Simulation summary

Formula & Space group & Case & Functional & Remark & Result & measured \\
\hline
Ti4CuAg & Cmmm & - & SevenNet-0 (machine-learned potential) & - & enthalpy of formation -0.13 eV/atom & - \\
TiTaSiC$_{3}$ & P3m1, No. 156 & - & HSE06 & - & DOS within ~0.2 eV of E$_{F}$ 0.439 states/eV per atom & - \\
defect zinc-blende Si$_{3}$P$_{4}$ & - & - & TPSS & - & electron band mass 0.39 m_0 & - \\
β-Ge3N4 & P63/m & - & PET-OMat-S (machine-learned potential) & - & mean atomic volume 12.7 Å^3/atom & - \\
ordered Mg$_{0.75}$Zn$_{0.25}$Te & P$\bar{4}$3m, No. 215 & +4.5% biaxial strain in the (111) plane, other dimensions held & PBEsol & without LO-TO splitting & highest Γ-point phonon frequency 246 cm-1 & - \\
cadmium monoxide & R3m, No. 160 & -1% uniaxial strain along [0001] & PBEsol & without LO-TO splitting & highest Γ-point phonon frequency 443 cm-1 & unstrained CdO (rocksalt, Fm-3m): highest zone-centre phonon = 262 cm⁻¹ (infrared measurements) \\
Al$_{2}$NP & R3m, No. 160 & -3% biaxial strain in the (0001) plane & r2SCAN & without LO-TO splitting & highest Γ-point phonon frequency 667 cm-1 & - \\
cuprite (red copper oxide) & - & at 2 GPa & rigid-ion Morse (force field) & - & mean atomic volume 12.8 Å^3/atom & Cu2O (Pn-3m) at ambient pressure: volume = 12.96 Å³/atom (diffraction) \\
Ru$_{4}$V$_{7}$Nb & Cm, No. 8 & - & MACE-MPA-0 (machine-learned potential) & - & v$_{t}$ (polycrystal) 3.524 km/s; Debye temperature from elastic constants 488.4 K & - \\
LaRh2PtB & P4/mmm & - & RPA@r2SCAN & doubtful: it includes the strain energy of another functional's geometry & enthalpy of formation -0.72 eV/atom & - \\
Zn4SSe2Te & I-42m & - & r2SCAN & - & electron band mass 0.14 m_0 & - \\
Ga4Bi2AsSb & P3m1 & - & PBEsol & - & B$_{0}$ 48 GPa & - \\